First-principles data

Q: What does r2SCAN+D3(BJ) give for C2H10N2O5 [P21212] (at 4 GPa)?
A: The atomic volume is 7.0 Å³/atom.
In experiments on C2H10N2O5 (P21212) at ambient pressure, the volume is 8.30 Å³/atom (diffraction).

Task: estimate the r2SCAN+rVV10 result for OsSe2Br12 [C2/m, no. 12].
Answer: atomic volume 30.5 Å³/atom

Q: What does r2SCAN+rVV10 give for Sc2TaMn [Imm2]?
A: The atomic volume is 18.3 Å³/atom.

Task: estimate the PBEsol result for In3Y4BN8 [P3m1, no. 156].
Answer: atomic volume 15.7 Å³/atom

Q: What does PBEsol give for K3Li2Nb5O15 [P4/mbm, no. 127] (under biaxial strain of -1.5% in the (110) plane)?
A: The atomic volume is 12.4 Å³/atom.

Task: estimate the PBEsol result for Sn3Se2Te [P2/m, no. 10].
Answer: atomic volume 27.9 Å³/atom

Task: estimate the PET-MAD-S 1.6 (machine-learned potential) result for ScB3N4 [P-43m].
Answer: atomic volume 7.8 Å³/atom

Q: What does MACE-MPA-0 (machine-learned potential) give for Pb7SnTe8 [Fm-3m, no. 225]?
A: The atomic volume is 35.1 Å³/atom.

Q: What does PET-MAD-S 1.6 (machine-learned potential) give for SnAu2SbBi2 [Cm, no. 8] (remark: doubtful: it relaxed to a cell whose proportions differ from the given one's by over 8%)?
A: The atomic volume is 27.9 Å³/atom.

Task: estimate the PBEsol result for TaRhGa [Pnma, no. 62].
Answer: atomic volume 15.2 Å³/atom

Task: estimate the HSE06+D3 result for C7H3ClN2O2 [P-1, no. 2] (under biaxial strain of +1.5% in the (001) plane).
Answer: atomic volume 13.0 Å³/atom
In the lab, unstrained C7H3ClN2O2 (P-1) shows a volume of 12.91 Å³/atom (294 K, diffraction).

Q: What does LDA give for Pb2STe [P4/mmm, no. 123]?
A: The atomic volume is 29.2 Å³/atom.